Calculations on Mg2Zn2SeTe3 (R3m) (ε_[11-20] = +1%, uniaxial) with PBEsol yield a lowest optical phonon at the zone centre (negative if imaginary) of 28.32 cm⁻¹.
With PBEsol, we obtain for InBa5 (P4/mmm) (-1.2% biaxial strain parallel to (100)) a density of states within about 0.2 eV of the Fermi level of 1.504 states/eV per atom, an energy relative to the unstrained cell of 1.219 meV/atom and a mean in-plane stress, positive in tension of -0.304 GPa.
With r2SCAN, we obtain for GaPt2CdBa (I-4m2) a volume of 22.6 Å³/atom.
In the lab, Cd0.25Zn0.75O (alloy, P63mc) shows a band gap of 2.46 eV (film, near-band-edge luminescence). With sX-LDA, we obtain for ordered Cd0.25Zn0.75O (Pmm2) a calculated smallest direct gap of 1.960 eV.